First-principles data

Formula, Symmetry, Theory, Formation enthalpy [eV atom⁻¹], expt.
TaAlC2, "P63/mmc, No. 194", DFT (r2SCAN), -0.06, -
HgUO4, P21/c, DFT (r2SCAN), -2.30, -
Cs2Na3WAs3Se, "P21/c, No. 14", DFT (r2SCAN), -0.66, -
InNHCl, P21/c, HSE06+D3, -0.64, -
LiLa2NbO6, "P21/c, No. 14", hybrid DFT (HSE06), -3.16, -
Pr12In5As9, "P31m, No. 157", r²SCAN+rVV10, -1.41, -
TiWC2, "P63/mmc, No. 194", DFT (r2SCAN), -0.61, -
KTaO3, "Pm-3m, No. 221", r²SCAN+rVV10, -2.98, "formation enthalpy = -1408 kJ/mol (perovskite, powder, calorimetry)"